With PET-OMat-S (machine-learned potential), we obtain for NiRuGeSi [P21/m, no. 11] a volume of 14 Å³ per atom.

With PBE, we obtain for Ru3Ta3Nb2 [R-3m, no. 166] (6 GPa) a volume of 16 Å³ per atom.

With rVV10, we obtain for SnGeSe2 [Pmn21, no. 31] a volume of 27 Å³ per atom.

With PBE, we obtain for Cd2AsI [R-3m, no. 166] a volume of 28 Å³ per atom.

With r2SCAN, we obtain for Al3InO6 [Cm, no. 8] (+0.8% biaxial strain parallel to (010)) a volume of 11 Å³ per atom.

With PBE, we obtain for LiScIr4O8 [F-43m] a volume of 12 Å³ per atom.

With PBE, we obtain for wurtzite InAs [P63mc] (at 2 GPa) a volume of 29 Å³ per atom. When InAs (F-43m) at ambient pressure is measured, the volume is 27.79 Å³/atom (diffraction).

Calculations on Al4PAs3 [Pmm2] with PET-MAD-S 1.6 (machine-learned potential) yield a volume of 22 Å³ per atom.

Calculations on Hf2ScKO6 [Amm2, no. 38] (10 GPa) with MACE-MPA-0 (machine-learned potential) yield a volume of 13 Å³ per atom.

Calculations on Ca4CI4 [I4/mmm, no. 139] with PET-MAD-S 1.6+D3(BJ) (machine-learned potential) yield a volume of 29 Å³ per atom.

Calculations on hexagonal CdS with r2SCAN yield a volume of 26 Å³ per atom. Experimentally, CdS (P63mc) has a volume of 25.12 Å³/atom (diffraction).

Calculations on Pt3TiSi3Ge [Pm, no. 6] with MACE-MPA-0 (machine-learned potential) yield a volume of 16 Å³ per atom.